Calculated properties

HSE12 predicts that Sc2CuLiSe4 [No. 121] has a mean atomic volume of 25.4 Å3/atom. rev-vdW-DF2 predicts that AgB [No. 139] has a mean atomic volume of 14.4 Å3/atom. HSE06 predicts that TaW2Mo [Immm] (at 4 GPa) has a mean atomic volume of 15.9 Å3/atom. PET-OMat-S (machine-learned potential) gives Ta2VC2 [R-3m] a mean atomic volume of 12.0 Å3/atom. PBEsol gives ordered Sn0.25Si0.75O2 [No. 47] a mean atomic volume of 9.0 Å3/atom. r²SCAN predicts that NiPtSi4 [No. 166] has a mean atomic volume of 14.6 Å3/atom. PET-MAD-S 1.6 (machine-learned potential) gives beta-Mo2HfO8 [No. 15] (-1% biaxial strain in the (001) plane) a mean atomic volume of 12.7 Å3/atom. HSE06 predicts that MgPd2Ca2 [No. 71] has a mean atomic volume of 23.1 Å3/atom. AM05 predicts that Hf2GaO [P63/mmc] has a mean atomic volume of 14.8 Å3/atom. HSE06 gives Hf3TaP4 [P3m1] a mean atomic volume of 17.4 Å3/atom. HSE06 predicts that Ni3Al [Fm-3m] has a mean atomic volume of 11.0 Å3/atom. r²SCAN gives Ba2SeH2 [No. 139] (-0.5% biaxial strain in the (100) plane) a mean atomic volume of 24.1 Å3/atom. PBEsol gives Cu2TaMg [No. 123] a mean atomic volume of 14.7 Å3/atom. r²SCAN predicts that CdPb6Se7 [No. 139] has a mean atomic volume of 28.7 Å3/atom. PBEsol gives InB4P3As2 [No. 119] a mean atomic volume of 15.3 Å3/atom. r²SCAN predicts that AlLaSeS [No. 6] has a mean atomic volume of 23.3 Å3/atom. PBEsol predicts that Cu2AgPd3 [No. 164] has a mean atomic volume of 13.9 Å3/atom. TPSSh predicts that AlAuS2 [No. 122] has a mean atomic volume of 21.0 Å3/atom. BEEF-vdW predicts that Al3AuSc2 [No. 166] has a mean atomic volume of 18.2 Å3/atom. WC predicts that β-SiC has a mean atomic volume of 10.3 Å3/atom. In the lab, it shows a volume of 10.35 Å³/atom (diffraction). PET-MAD-S 1.6 (machine-learned potential) gives Ca2FeCo3Si2P2 [C2] (-2.4% biaxial strain in the (001) plane) a mean atomic volume of 13.6 Å3/atom. optPBE-vdW gives V4NbZr [No. 216] (+1% uniaxial strain along [111]) a mean atomic volume of 15.9 Å3/atom. PBEsol+U gives TiAg3LiSe2S2 [No. 35] a mean atomic volume of 23.5 Å3/atom. r²SCAN+rVV10 gives AlCuSe2 [No. 84] a mean atomic volume of 25.0 Å3/atom. In the lab, AlCuSe2 (I-42d) shows a volume of 21.54 Å³/atom (diffraction). vdW-DF3-opt2 predicts that α-CO [No. 198] (at 0.5 GPa) has a mean atomic volume of 18.4 Å3/atom. HSE06+D3(BJ) gives SnSe2 [No. 166] a mean atomic volume of 25.1 Å3/atom. As measured, SnSe2 (P-3m1) has a volume of 25.73 Å³/atom (diffraction). HISS predicts that Ru2LaSi2B [No. 123] has a mean atomic volume of 15.3 Å3/atom. MS1 gives HfGaAl [P-6m2] a mean atomic volume of 17.1 Å3/atom. r²SCAN+D3(BJ) gives TiPt2S5Se [P3m1] a mean atomic volume of 19.4 Å3/atom. MS0 predicts that ordered AgIn0.5Ga0.5Te2 [No. 82] (at 8 GPa) has a mean atomic volume of 27.8 Å3/atom. r²SCAN predicts that Mg6SnPbNF [F-43m] has a mean atomic volume of 17.5 Å3/atom. AM05 predicts that NiCr2 [No. 69] has a mean atomic volume of 10.7 Å3/atom.